Calculated properties

Crystal  Symmetry  System  Theory  Remark  Result  experiment
Ga$_5$AlP$_6$  No. 156  -  HSE06  doubtful: it includes the strain energy of another functional's geometry  formation energy -0.55 eV/atom  -
ZnCu$_3$  No. 225  -  MS-PBEl  -  formation energy -0.05 eV/atom  ZnCu3 (phase not stated): formation enthalpy -30.1 kJ/mol (298 K)
Na$_2$LaBiTe$_2$S$_2$  No. 10  -  PET-OMat-S (machine-learned potential)  -  volume 30.4 Å³/atom  -
ordered In$_{0.8}$Al$_{0.2}$P$_{0.6}$Sb$_{0.4}$  No. 44  8 GPa  HSE06  -  calculated smallest direct gap 1.088 eV  -
Ba2Cu2Cd2S5  C2/m  +2% uniaxial strain along [001], other dimensions held  DD-RSH-CAM+SOC  -  calculated band gap 2.70 eV  unstrained Ba2Cu2Cd2S5 (C2/m): band gap 2.21 eV (UV-vis diffuse reflectance)
ordered Ga$_{0.8}$Al$_{0.2}$P  No. 119  -  r2SCAN  -  lattice constant a 3.861 Å; lattice constant c 27.25 Å; density 3.765 g/cm³; mean distance to the nearest neighbour 2.363 Å  -
Li$_2$MnSnSe$_4$  No. 82  -  PBEsol+U+SOC  -  hole mass (harmonic mean over directions) 0.561 m_e; largest spin moment on one atom 4.567 μB; largest orbital moment on one atom, in size 0.006 μB  -
AsO$_2$  No. 229  -  HSE06+D3(BJ)  -  lowest optical phonon at the zone centre (negative if imaginary) 143.0 cm⁻¹  -
WSi$_5$C$_6$  No. 156  -  PBEsol+SOC  -  density of states within about 0.4 eV of the Fermi level 0.175 states/eV per atom  -
Rb$_4$PdPtSe$_4$  No. 12  -  PBEsol  -  electron effective mass 0.63 m_e  -
La$_4$S$_2$TeSeH$_4$  No. 12  -  PBEsol  -  volume 18.8 Å³/atom  -
Ru2CuAl  P4mm  -  HSE06  -  formation energy -0.22 eV/atom  -